Calculated properties

B$_{2}$NP (space group R3m, #160) by PBEsol => bulk modulus 222 GPa
cobalt (Co) (space group Fm$\bar{3}$m, #225), ISPIN = 1 by PBE => density of states within about 0.4 eV of the Fermi level 2.122 states/eV per atom
SnTiO4 (space group F-43m) by PBEsol (remark: doubtful) => formation energy -2.18 eV/atom
GaI3O9 (space group P63), +3.6% biaxial strain in the (0001) plane by PBE => calculated smallest direct gap 3.435 eV; vs observed: unstrained GaI3O9 (P63): optical gap 3.94 eV (at an unstated temperature, by optical measurement)
LaY$_{4}$N$_{5}$ (space group R$\bar{3}$m, #166), +2% biaxial strain parallel to (0001), zero out-of-plane strain by PBE => energy relative to the unstrained cell 13.58 meV/atom, mean in-plane stress, positive in tension 6.732 GPa
delta3-molybdenum mononitride, -3% biaxial strain parallel to (0001), zero out-of-plane strain by LDA => density of states within about 0.4 eV of the Fermi level 0.402 states/eV per atom, energy relative to the unstrained cell 48.49 meV/atom, mean in-plane stress, positive in tension -28.85 GPa
tetragonal hafnium oxide, under an applied pressure of 5 GPa by PBE => lowest optical phonon at the zone centre (negative if imaginary) 86.08 cm⁻¹, mean electronic relative permittivity 5.050; vs observed: HfO2 (phase not stated) at ambient pressure: electronic permittivity 4 (refractive index squared)
ordered Ga$_{0.5}$Al$_{0.5}$Sb$_{0.75}$P$_{0.25}$ (space group P3m1, #156), +1.5% isotropic strain within the (0001) plane by TPSS (remark: doubtful: it includes the strain energy of another functional's geometry) => energy relative to the unstrained cell 0.313 meV/atom
PdIrSi (space group Amm2, #38) by r²SCAN+rVV10 => density of states within about 0.2 eV of the Fermi level 0.403 states/eV per atom
Ag$_{2}$Cu$_{2}$In$_{3}$Sn (space group Pmm2, #25) by PET-OMat-S (machine-learned potential) => lowest optical phonon at the zone centre (negative if imaginary) 23.74 cm⁻¹
ordered Al$_{0.5}$Ga$_{1.5}$O$_{3}$ (space group Cm, #8) by PBEsol => shear modulus (Hill average) 78.18 GPa, Young's modulus (Hill average) 204.1 GPa, Poisson's ratio (Hill average) 0.305, longitudinal speed of sound in a polycrystal 7.228 km/s, transverse speed of sound in a polycrystal 3.825 km/s
Pt3IrGeSi3 (space group Pm) by PBE => density 12.54 g/cm³, mean distance to the nearest neighbour 2.432 Å, lattice constant a 5.600 Å, lattice constant b 3.642 Å, lattice constant c 6.065 Å, β of the conventional cell 90.41 °
Zr2NbV2Re (space group C2/m) by PBEsol => density of states within about 0.2 eV of the Fermi level 1.129 states/eV per atom
ordered Mg$_{0.4}$Zn$_{0.6}$O (space group Cm, #8) by mBJ => mean electron effective mass 0.39 m_e
YSc$_{2}$N$_{3}$ (space group C2/m, #12), +1.5% biaxial strain parallel to (001), zero out-of-plane strain by PBE (remark: without LO-TO splitting) => highest zone-center phonon frequency 579 cm-1
molybdenum disulfide (MoS$_{2}$), 2D sheet, in-plane ε$_{xx}$ = ε$_{yy}$ = +3% by PBE (remark: without LO-TO splitting) => highest zone-center phonon frequency 443 cm-1